DFT results

Calculations on trigonal MgBaO2 (space group P3121) with HSE yield a HSE06 Fermi surface complexity factor for electrons of 1, a HSE06 electron effective mass along the lightest direction of 0.43 m₀, a maximum eigenvalue of the electron effective mass tensor at the HSE06 level of 0.47 m₀, a smallest HSE06 direct gap between the first and second conduction bands near the band edge of 0.98 eV, an assured Nv*K* for electrons (HSE06) of 1 and an assured conduction-band density of states effective mass at the HSE06 level of 0.44 m₀.

Calculations on rhombohedral MoSm6O12 (space group R-3) with r²SCAN yield a V/N of 14.5 A^3/atom.

Calculations on monoclinic HfSi2O6 (space group C2/c) with DD-r2SCANH with spin-orbit coupling yield a DD-r2SCANH minimum direct gap minus fundamental gap of 0.03 eV.

With r²SCAN, we obtain for Hf at infinite dilution in hexagonal GaCo3Zr2 (space group P63/mmc) a ΔH_sol(Hf) of -0.56 eV, an E_sol(Hf) at the solubility limit of 0.15 eV and a ΔV per Hf atom of -1.2 Å^3.

Calculations on hexagonal Zn15Mn (space group P-6m2) with r²SCAN yield a total magnetic moment per atom of 0.21 μ_B/atom.

Calculations on monoclinic WCa2O5 (space group P21/c) with the study of doping limits (r2SCAN, against HSE06's band edges) yield a CBM energy minus n-type Fermi-level pinning energy of 0.07 eV and a p-type Fermi level limit above Ev of 1.66 eV.

Calculations on ZrCr2Al20 (space group Fd-3m) with r²SCAN yield a total magnetic moment per atom of 0.14 μ_B/atom.

With r2SCAN+U, we obtain for monoclinic CoCd2TeO6 (space group P21/c) a density of 7.27 g cm⁻³ and a ΔE vs. competing phases of 6 meV per atom.

Calculations on an In_V center in ilmenite-type VCuO3 (space group R-3) with the study of a defect (r2SCAN, against HSE06's band edges) yield a ΔEf of the defect at midgap under optimal growth conditions for its formation of 2.28 eV.

Calculations on hcp Fe (compare: elements) with GGA-PBEsol yield a PBEsol equilibrium volume of 9.81 A^3/atom, an energy of formation ΔEf (GGA-PBEsol) of 0.008 eV per atom and a largest magnetic moment on any atom in GGA-PBEsol of 0.00 μ_B. In experiments on Fe (Im-3m), the volume is 11.84 Å³/atom (diffraction).

With r2SCAN+D4, we obtain for hexagonal Au2Sb3 (space group P63/mmc) a density of 10.02 g cm⁻³, a ΔE vs. competing phases of 123 meV per atom and a density of states at the Fermi level of 0.51 per eV per atom.

With DD-r2SCANH, we obtain for Na2SiO3 (space group Cmc21) a DD-r2SCANH minimum direct gap minus fundamental gap of 0.31 eV.

Calculations on Cu at infinite dilution in orthorhombic GaTa3C (space group Cmcm) with r²SCAN yield a ΔH_sol(Cu) of 0.59 eV, an E_sol(Cu) at the solubility limit of 0.65 eV, a ΔV per Cu atom of -1.9 Å^3 and a heat of solution at saturation minus that from the element of 0.06 eV.

Calculations on triclinic Mo7CoBa24O48 (space group P-1) with r²SCAN yield a bulk modulus of 94 GPa.

With r²SCAN, we obtain for a (110)-oriented orthorhombic AlSc2Si surface (space group Amm2) a surface energy σ of 1.37 J/m2.

With RPBE, we obtain for a (100)-oriented cubic PdAsS surface (space group P213) a DFT (RPBE) adsorption energy for H* of 0.17 eV.